DFT results

zinc-blende GaP in F-43m by PET-OMat-S (machine-learned potential) -> volume per atom 21 Å³/atom [observed: volume = 20.24 Å³/atom (diffraction)]
CaC2-type calcium dioxide by PBE+D3(BJ) -> lowest zone-center optical phonon frequency (negative if imaginary) -79.15 1/cm
Ti6GaAlC2 in P4/mmm, no. 123 by PBEsol -> volume per atom 14 Å³/atom
beta-Si3N4 in P63/m, +1.5% shear strain between [11-20] and [1-100] by HSE06@PBE -> computed E_gap 5.8 eV [observed: unstrained Si3N4 (amorphous): band gap = 5.0 eV (stoichiometric)]
Ru3Cu in P-6m2, no. 187 by PET-OMat-S (machine-learned potential) -> Voigt–Reuss–Hill shear modulus 122.4 GPa, isotropic Young's modulus in the Voigt–Reuss–Hill (VRH) scheme 313.2 GPa, elastic stiffness coefficient c11 447.4 GPa, elastic stiffness coefficient c12 142.9 GPa, elastic stiffness coefficient c13 143.2 GPa, elastic stiffness coefficient c33 384.4 GPa
GaAs in P63/mmc, on the lattice of AlAs by GFN1-xTB (tight binding) (remark: doubtful: it relaxed to a cell whose proportions differ from the given one's by over 8%; without LO-TO splitting) -> top zone-centre optical mode 189 1/cm [observed: unstrained GaAs (F-43m): highest zone-centre phonon = 269 cm⁻¹ (far-infrared ellipsometry)]
Lu2TaNbO8 in P2, no. 3 by MACE-MPA-0 (machine-learned potential) -> formation enthalpy -3.4 eV atom⁻¹
carbon (C) in Fd-3m, no. 227, (001) in-plane biaxial strain of +1%, no out-of-plane cell relaxation by PBE -> lowest zone-center optical phonon frequency (negative if imaginary) 1263 1/cm, average high-frequency dielectric constant 5.891, orientationally averaged refractive index in the long-wavelength limit 2.427, double refraction (ne − no) -0.023 [observed: unstrained C (diamond, Fd-3m): electronic permittivity = 5.7 (square of refractive index), refractive index = 2.42 (at 514.5 nm); unstrained C (graphite, P63/mmc): size of the birefringence = 0.5 (single crystal)]
TaSiC2 in P3m1 by PBEsol -> mean density of states in a window of roughly ±0.2 eV centred on EF 0.282 states/eV per atom, Voigt–Reuss–Hill shear modulus 91.82 GPa, isotropic Young's modulus in the Voigt–Reuss–Hill (VRH) scheme 241.1 GPa, elastic stiffness coefficient c11 380.6 GPa, elastic stiffness coefficient c12 112.8 GPa, elastic stiffness coefficient c13 135.1 GPa
PtSeTe in P3m1, no. 156 by r2SCAN -> mean density of states in a window of roughly ±0.2 eV centred on EF 0.300 states/eV per atom
PbSi3C4 in P3m1, no. 156 by PBEsol -> lowest zone-center optical phonon frequency (negative if imaginary) 86.25 1/cm
PbGe7 in Pmm2, no. 25 by LDA -> density 6.152 g/cm3, average nearest-neighbor distance ⟨dNN⟩ 2.468 angstrom, lattice parameter a 4.050 angstrom, lattice constant b 13.42 angstrom, c-axis lattice parameter 7.106 angstrom, average distance from the Pb site to its 4 nearest neighbors 2.639 angstrom
In2AlP2Sb in P3m1, no. 156 by PBEsol -> formation enthalpy -0.2 eV atom⁻¹
Hf3TiAl2C2 in P-3m1, no. 164 by r2SCAN -> volume per atom 16 Å³/atom
hafnium(IV) oxide (HfO2) in Pca21, no. 29, under biaxial strain of -1.5% in the (001) plane by PBEsol -> volume per atom 11 Å³/atom [observed: unstrained HfO2 (P21/c): volume = 11.53 Å³/atom (diffraction)]
Sc4HfZrSi2O14 in Cm, no. 8 by HSEsol -> computed E_gap 6.5 eV
K2Na2OI2 in I4/mmm, no. 139 by HSE06@PBE -> computed minimum direct band gap 2.985 eV
ordered CuSe0.5Te0.5 in P-6m2, no. 187, ε_[0001] = -0.8%, uniaxial by LDA -> lowest zone-center optical phonon frequency (negative if imaginary) 95.54 1/cm
GeSi5N8 in Pm, +2.25% shear strain between [001] and [010] by PBE -> me* 0.46 m_e
ordered In0.75Ga0.25Se in P3m1, no. 156, applied [1-100]–[0001] shear of +1.8% by HSE06@PBE -> computed minimum direct band gap 0.948 eV
GaHfN2F in P-6m2 by PET-MAD-S 1.6 (machine-learned potential) -> volume per atom 12 Å³/atom
CaZrGa2Pb2 in Amm2, no. 38 by PET-OMat-S (machine-learned potential) -> formation enthalpy -0.2 eV atom⁻¹
ZnHfO3 in R3c, no. 161 by SevenNet-0 (machine-learned potential) -> Voigt–Reuss–Hill shear modulus 71.78 GPa, isotropic Young's modulus in the Voigt–Reuss–Hill (VRH) scheme 190.3 GPa, elastic stiffness coefficient c11 297.5 GPa, elastic stiffness coefficient c12 150.5 GPa, elastic stiffness coefficient c13 126.4 GPa, elastic stiffness coefficient c33 247.8 GPa
Cd2Zn3S4Se in R3m, at 1.5 GPa by PET-MAD-S 1.6 (machine-learned potential) -> volume per atom 22 Å³/atom